According to r2SCAN, from the optical spectrum, orthorhombic W2BeB2 (Immm) has a Drude plasma frequency of 6.04 eV.
At the PBE, from the optical spectrum level, hexagonal ScCrC2 (P63/mmc) (wavelength: 633, thickness: 10) shows a Drude plasma frequency of 5.08 eV.
According to r2SCAN+rVV10, from the optical spectrum, tetragonal CaInN (P4/nmm) (wavelength: 633, thickness: 10) has a Drude plasma frequency of 4.77 eV.
At the r2SCAN+rVV10, from the optical spectrum level, trigonal KSc2Cu3P4 (P3m1) shows a Drude plasma frequency of 3.27 eV.
According to r2SCAN+rVV10, from the optical spectrum, hexagonal Y2PbC (P63/mmc) has a Drude plasma frequency of 4.25 eV.
According to r2SCAN, from the optical spectrum, tetragonal SrPd2Si2 (P4/nmm) has a Drude plasma frequency of 5.19 eV.
At the PBEsol, from the optical spectrum level, SrCu (Cmcm) (wavelength: 555, thickness: 10) shows a Drude plasma frequency of 4.34 eV.
According to r2SCAN+rVV10, from the optical spectrum, trigonal Hg4TaCl6 (P-31m) has a Drude plasma frequency of 4.86 eV.
Measurements on TaS2 (P63/mmc) find a plasma energy of 2.98 eV (roughly, in the basal plane, from the integrated optical conductivity, on a single crystal). According to r2SCAN+rVV10, from the optical spectrum, 2H-TaS2 has a Drude plasma frequency of 2.31 eV.
At the r2SCAN, from the optical spectrum level, hexagonal Mg2Ir3Si (P63/mmc) shows a Drude plasma frequency of 3.92 eV.
According to r2SCAN, from the optical spectrum, orthorhombic Sr2Rh5B4 (Fmmm) has a Drude plasma frequency of 3.28 eV.
According to r2SCAN, from the optical spectrum, ZrSi2-type LuGe2 has a Drude plasma frequency of 5.78 eV.
At the r2SCAN, from the optical spectrum level, hexagonal ScAlB4 (P6/mmm) shows a Drude plasma frequency of 5.90 eV.
According to r2SCAN+rVV10, from the optical spectrum, NaZrSe2 (R-3m) has a Drude plasma frequency of 3.73 eV.
According to r2SCAN+rVV10, from the optical spectrum, tetragonal KNa2Bi3 (P4/mmm) has a Drude plasma frequency of 7.06 eV.
According to r2SCAN, from the optical spectrum, cubic CaCd3 (Pm-3m) has a Drude plasma frequency of 7.49 eV.
According to r2SCAN, from the optical spectrum, hexagonal TaSeS (P63mc) has a Drude plasma frequency of 2.97 eV.
According to r2SCAN+rVV10, from the optical spectrum, Hg2AuSbF6 (R3) has a Drude plasma frequency of 5.36 eV.
At the r2SCAN+rVV10, from the optical spectrum level, tetragonal Ta2Si (I4/mcm) shows a Drude plasma frequency of 3.66 eV.
At the r2SCAN, from the optical spectrum level, monoclinic Y5S7 (C2/m) shows a Drude plasma frequency of 2.15 eV.
According to r2SCAN, from the optical spectrum, tetragonal Pt3CuAl8 (I4/mmm) has a Drude plasma frequency of 7.24 eV.
According to r2SCAN, from the optical spectrum, rhombohedral Ca2AuSiI (R3m) (wavelength: 633, thickness: 10) has a Drude plasma frequency of 2.08 eV.
According to r2SCAN+rVV10, from the optical spectrum, tetragonal LuInSn2 (P4/mmm) has a Drude plasma frequency of 7.60 eV.
At the PBEsol, from the optical spectrum level, tetragonal Na4AuCd (I422) (wavelength: 633, thickness: 10) shows a Drude plasma frequency of 5.79 eV.